## cubic perovskite NaMoO3, u: 2.8, j: 0.29, wavelength: 1064
PBEsol+DMFT results
intraband plasma frequency ω_p calculated within DMFT: 4.66 eV
screened plasma frequency from DMFT: 1.93 eV
real part of the dielectric function at 1064 nm from DMFT: -11.4
DMFT ε_2 at 1064 nm: 2

## ordered Ga0.5Al0.5N in P3m1, density: 18, kelvin: 300, masses: electron 0.25 hole 2.75
py-sc-fermi results
log10 of the free electron concentration in cm⁻³ at 300 K: 17.1

## cubic perovskite LiEuH3
DFT-HSE06 results
volume in HSE06: 10.56 Å³ per atom
coupling of the nearest spins in HSE06 (positive if ferromagnetic): 2.38 meV
sum of one spin's couplings in HSE06: 18.9 meV
Curie-Weiss temperature in HSE06: 94 K
observed: volume 10.87 Å³/atom (diffraction)

## face-centered cubic elemental lead, resistance: 4, gap: 0.97
a qubit's simulation results
qubit's frequency: 34.9 GHz

## POF3 in P-3m1
r²SCAN+rVV10 results
mean atomic volume: 13.9 Å³/atom

## K1 Mo1 O3 in Pm-3m
DFT-r2SCAN results
D_calc: 5.06 g/cm3
formation energy ΔE_cp relative to the most competing phases: -1 meV/atom
cohesive energy: 5.23 eV/atom
N(E_F): 0.21 per eV per atom

## ordered In0.75Ga0.25P in I-42m
DFT-r2SCAN results
magnetic moment per atom: 0.00 μB per atom

## LiEuN in P42/mmc
r²SCAN+U results
divalent-to-trivalent valence transition energy: 0.32 eV per ion
divalent-to-trivalent volume collapse: 8.1 %

## tetragonal germanium(IV) oxide, share: 33.5
HSE06's form, relaxed results
hybrid-functional self-trapping energy of a hole at the hybrid-relaxed geometry: 0.05 eV
self-trapped hole level depth (hybrid functional, relaxed): 1.53 eV

## cubic perovskite SrNbO3
DFT-r2SCAN results
formation energy: -3.09 eV/atom

## Mo4 Na3 O12 Sr1 in Im-3m
DFT-r2SCAN results
D_calc: 5.15 g/cm3
formation energy ΔE_cp relative to the most competing phases: 22 meV/atom
cohesive energy: 5.40 eV/atom
N(E_F): 0.25 per eV per atom

## tetragonal potassium metaniobate, kelvin: 425
dynamics in feram results
T_C (feram): 426 K
polarization from feram effective-Hamiltonian MD at 425 K: 36.7 μC cm⁻²

## rock-salt EuS in Fm-3m, low: 30, high: 60, field: 5
DFT-HSE06 results
temperature of maximum entropy change: 42 K

## zinc monoselenide
DFT-r2SCAN results
mean atomic volume: 22.7 Å³/atom
observed: volume 22.55 Å³/atom (diffraction)

## zinc-blende InAs in F-43m, inversion: 0.41, field: 1.5
Kwant results
tunneling current density: 3966.1 kA/cm²

## rhombohedral cesium tribromogermanate in R3m
DFT-r2SCAN results
cubic lattice parameter a (r2SCAN): 5.542 Å
r²SCAN frequency of the softest polar mode: -113 cm⁻¹, negative if imaginary
largest ferroelectric well depth ΔE in r2SCAN: 112.6 meV per formula unit
polarization at the double-well minimum (r2SCAN): 30.1 μC cm⁻²
polar-mode effective charge (r2SCAN): 8.09 e

## gallium(III) antimonide
G₀W₀@HSE06, with HSE06's spin-orbit coupling results
one-shot GW inversion energy including SOC (negative for inverted band order): 0.86 eV
one-shot GW bandgap at the same k-point, neglecting spin-orbit interaction: 1.10 eV

## cubic perovskite potassium trifluoronickelate
DFT-HSE06 results
HSE06 band gap: 6.21 eV
observed: band gap 6.2 eV (cubic perovskite, approximate value)

## lithium iron(II) phosphate in Pnma
DFT-r2SCAN results
mean atomic volume: 10.3 Å³/atom
observed: volume 10.40 Å³/atom (293 K, diffraction)

## AlN in F-43m
r²SCAN, averaged at 300 K results
⟨m_h*⟩: 1.38 m_0

## Eu2 H2 O1 in P-3m1
DFT-r2SCAN results
D_calc: 7.27 g/cm3
cohesive energy: 3.96 eV/atom
N(E_F): 0.515 per eV per atom

## zinc monoxide
DFT-r2SCAN results
p-type doping limit above the VBM: -0.01 eV
n-type pinning energy below the CBM: -1.93 eV

## Cl2 F1 P1 S1 in Pnma
r²SCAN+rVV10 results
magnetic moment per atom: 0.00 μB per atom

## Bi1 K1 Na2 in Fm-3m
an eight-band fit to HSE06 with spin-orbit coupling results
effective Kane energy in the fit to HSE06's bands: 11.10 eV
mass of the lowest empty band at Γ in the fit to HSE06's bands: 0.009 m₀
heavy holes' mass along [100] in the fit to HSE06's bands: 0.55 m₀

## beta-gallium sesquioxide
DFT-r2SCAN results
hole self-trapping energy in r2SCAN: 0.00 eV
depth of the self-trapped hole's level in r2SCAN: 0.00 eV

## Mg1 O3 Zn2 in R3m
AMSET in r²SCAN results
μ_n(300 K): 222 cm²/Vs
hole mobility at 300 K: 10 cm²/Vs

## rhombohedral cesium triiodogermanate
DFT-r2SCAN results
D_calc: 4.37 g/cm3
formation energy ΔE_cp relative to the most competing phases: -19 meV/atom
cohesive energy: 2.60 eV/atom

## Ca1 Fe1 La1 Ni1 O6 in Pc
DFT-HSE06 results
nearest-neighbor exchange coupling J_1 (HSE06, positive = antiferromagnetic): -27.1 meV

## Pb2Bi in Immm
DFT-r2SCAN results
D_calc: 10.96 g/cm3
formation energy ΔE_cp relative to the most competing phases: 65 meV/atom
cohesive energy: 2.57 eV/atom
N(E_F): 0.56 per eV per atom

## rhombohedral perovskite cesium trichlorogermanate, lattice: 5.3088
DFT-r2SCAN results
r²SCAN frequency of the softest polar mode: -167 cm⁻¹, negative if imaginary
largest ferroelectric well depth ΔE in r2SCAN: 226.1 meV per formula unit
polarization at the double-well minimum (r2SCAN): 36.9 μC cm⁻²
polar-mode effective charge (r2SCAN): 7.06 e

## rhombohedral lanthanum nickel manganese oxide
PBEsol with its own U and V results
coupling between nearest neighbours by PBEsol with its own U and V (positive if antiferromagnetic): -16.94 meV

## Cs1 I3 Si1 in R3m
DFT-r2SCAN results
calculated lowest direct bandgap: 0.70 eV